Simulation summary

Formula, Space group, System, Functional, Remark, Computed electronic band gap [eV], measured
SnSb₂Te₄, R3̄m, -0.5% strain applied along the [11̄00] axis, HSE06, -, 0.5, -
CsBr, P6₃/mmc, wurtzite-type initial configuration, HSE06, -, 5.1, CsBr (Pm-3m): band gap 7.18 eV
Li₂YAlO₄, I4̄2m, -, HSE06, -, 6.9, -
CsCa₄P₂As, P4/mmm, -, HSE06, -, 1.3, -
AlBAs2, P-4m2, -2% biaxial strain in the (100) plane, WC, doubtful: the gap is so narrow that the bands may be crossed or inverted, 0.1, -
RuCu, Pmma, -, mBEEF, -, 0.0, -
ScAlSe₂O₆F₂, Pm, -, DSH, -, 6.9, -
MgIn₂SeS₂Te, P1, in the MgGa₂SeS₂Te lattice, SOGGA11-X, -, 4.0, -
CoCu, P6₃/mmc, -, HSE12, -, 0.0, -
YGe₃, Cmcm, (010) in-plane biaxial strain of +0.8%, PBEsol, -, 0.0, -
NaLi2AlF6, R-3, -, HSE06, -, 9.9, -
hexagonal diamond Si, P63/mmc, +0.5% uniaxial strain along [0001], LDA, -, 0.3, "unstrained Si (4-layer polytype, P63/mmc): band gap 1.2 eV (optical transmission)"
KLiSnS₂, C2/m, pressurized to 3 GPa, PBEsol, -, 1.7, -
Y₆In₂GaP₃, C2/m, (010) in-plane biaxial strain of +1%, HSE06, -, 0.0, -
Ti₃CuN, P6₃/mmc, in the Ti₃AuN lattice, HSE06, -, 0.0, -
Mg2Cu3P, R-3m, on the lattice of Mg2Cu3As, HSE06, -, 0.0, -